DFT results

Crystal & Space group & Method & Average volume per atom [A^3/atom] & experiment \\
\hline
defect stannite ZnGa2Se4 & I-42m & r²SCAN & 24 & - \\
AlAuCa$_2$ & P2$_1$/m & r²SCAN & 27 & - \\
AlNb$_3$N & Cmcm & r²SCAN & 15 & - \\
CeCs$_2$Br$_4$Cl$_2$ & C2/m & r²SCAN+rVV10 & 35 & - \\
C$_{10}$H$_{26}$Cl$_2$N$_6$NiO$_8$ & P$\bar{1}$ & r²SCAN+rVV10 & 9 & volume 9.46 Å³/atom (293 K, diffraction) \\
AuCuTi$_2$ & P4mm & r²SCAN & 15 & - \\
InAu$_6$Ba$_2$Ge & C2/m & r²SCAN & 26 & - \\
Cu$_2$CeBaCl$_8$ & P$\bar{3}$ & r²SCAN+rVV10 & 25 & - \\
Pd$_2$Co & I4/mmm & r²SCAN & 14 & - \\
La3Cu2Te7 & Ama2 & r²SCAN+rVV10 & 31 & - \\
Ga$_6$Zn$_6$Y & Immm & r²SCAN & 17 & - \\
BaSO$_4$ & P2$_1$/c & r²SCAN & 15 & BaSO4 (Pnma): volume 14.44 Å³/atom (diffraction) \\
C$_{14}$H$_{24}$Cu$_2$O$_{18}$ & P$\bar{1}$ & r²SCAN+rVV10 & 9 & - \\
Sr5In2Bi & I4/mcm & r²SCAN & 39 & - \\
BaPb2CdBr8 & P2/m & r²SCAN+rVV10 & 36 & - \\
MgCsAsCl$_6$ & P312 & r²SCAN+rVV10 & 31 & - \\
Y5Sc3 & P4mm & r²SCAN & 30 & - \\
CdMg$_2$IO$_6$ & R3 & r²SCAN & 12 & - \\
Al$_2$PtAcGe & I4mm & r²SCAN & 21 & - \\
Ir$_4$LaSr & F$\bar{4}$3m & r²SCAN & 19 & - \\
Ca4Pd3Ag & P4/mmm & r²SCAN & 22 & - \\
Pd12Pt3Zn & P4/mmm & r²SCAN & 15 & - \\
EuPt2As2 & P4/nmm, no. 129 & r²SCAN & 20 & - \\
ZnLu$_2$S$_4$ & Pnma & r²SCAN & 23 & - \\